GeSiO$_4$ (Cmmm) / r2SCAN0 / calculated E$_g$: 6.4 eV
GaBP$_2$ (P-4m2) / DFT (r2SCAN) / calculated E$_g$: 0.5 eV
Ga$_2$NP (P3m1), -0.5% biaxial strain in the (0001) plane / DFT (LDA) / calculated E$_g$: 0.0 eV
NbMo$_2$S$_3$Se$_3$, two-dimensional crystal, +2% biaxial strain in its plane / DFT (PBE) / calculated E$_g$: 0.0 eV
LiOH (R3m), -3% uniaxial strain along [0001] / GW (G0W0@PBE) / calculated E$_g$: 7.8 eV
demicheleite-(Cl) (BiSCl), at 6 GPa / r2SCAN+D3(BJ) / calculated E$_g$: 1.9 eV [experiment: BiSCl (Pnma) at ambient pressure: band gap 1.9 eV (powder)]
Ru2PtNi (P3m1), -1.5% biaxial strain in the (0001) plane, other dimensions held / DFT (r2SCAN) / calculated E$_g$: 0.0 eV
MnCo$_2$Al (I4/mmm) / DFT (LDA) / calculated E$_g$: 0.0 eV
HfNbCN (P2/m) / RPBE / calculated E$_g$: 0.0 eV
Li2SbPO6 (R-3) / hybrid DFT (HSE06) / calculated E$_g$: 3.9 eV
thortveitite-type In2Ge2O7 (C2/m), at 12 GPa / HSE06@PBE / calculated E$_g$: 3.9 eV [experiment: In2Ge2O7 (C2/m) at ambient pressure: band gap 4.43 eV]
Cs$_3$Bi (Fm-3m), at 2 GPa / r2SCAN+D3(BJ)-ATM / calculated E$_g$: 1.2 eV [experiment: Cs3Bi (phase not stated) at ambient pressure: band gap 0.5 eV]
berndtite (SnS$_2$) (P-3m1) / GW (G0W0@PBE) / calculated E$_g$: 2.1 eV [experiment: band gap 2.2 eV (n-type)]
Sn$_2$S$_3$Se (Imm2) / HSE06@PBE / calculated E$_g$: 1.5 eV
TlBiSeTe (R3m), -2% biaxial strain in the (0001) plane / DFT (PBE) (remark: doubtful: the gap is so narrow that the bands may be crossed or inverted) / calculated E$_g$: 0.1 eV
HgZnTe$_2$ (P-4m2) / revPBE+D3(BJ) / calculated E$_g$: 0.2 eV
Sn$_2$Ge$_5$Se$_7$ (C2/m) / DFT (PBEsol) / calculated E$_g$: 0.0 eV
In$_2$GaP$_2$Sb (P3m1), +3% shear strain between [0001] and [11-20] / LAK / calculated E$_g$: 0.0 eV
HfRhGe (P-62m), at 8 GPa / DFT (PBEsol) / calculated E$_g$: 0.0 eV
PtTiMo$_2$Te$_8$ (Pmm2) / hybrid DFT (HSE06) / calculated E$_g$: 0.0 eV
Sc$_2$S$_2$Se (I-4m2) / HSEsol / calculated E$_g$: 1.2 eV
Ca$_2$MgZnN$_2$I$_2$ (Cmm2) / DFT (PBEsol) / calculated E$_g$: 0.6 eV
GaAl2As3 (P3m1) / TASK / calculated E$_g$: 2.2 eV
CrRuAs$_2$ (Pmc2$_1$), on the lattice of CrFeAs2 / DFT (PBEsol) / calculated E$_g$: 0.0 eV
ZnSnO$_2$ (Pm), at 4 GPa / PBEsol+U / calculated E$_g$: 0.0 eV
Sr$_2$HfPbO$_6$ (I4/m), on the lattice of Sr2HfRuO6 / DFT (PBEsol) / calculated E$_g$: 3.2 eV
BaPtAl (P-6m2) / DFT (PBE) / calculated E$_g$: 0.0 eV
AlIn$_3$O$_6$ (R3), -1.6% biaxial strain in the (0001) plane / HSE03 / calculated E$_g$: 3.0 eV
Al$_5$InGa$_2$Sb$_2$As$_6$ (Pm), -2% uniaxial strain along [010] / HSEsol / calculated E$_g$: 1.3 eV
CdZn$_5$O$_6$ (Cm) / DFT (PBE) / calculated E$_g$: 0.4 eV
β-tridymite SiO$_2$ (P6$_3$/mmc), +1.6% biaxial strain in the (10-10) plane / DFT (LDA) / calculated E$_g$: 6.3 eV [experiment: unstrained SiO2 (quartz, P3121): band gap 9.0 eV (approximate)]
BaSnCl$_4$ (R-3m) / GW (G0W0@PBE) / calculated E$_g$: 5.3 eV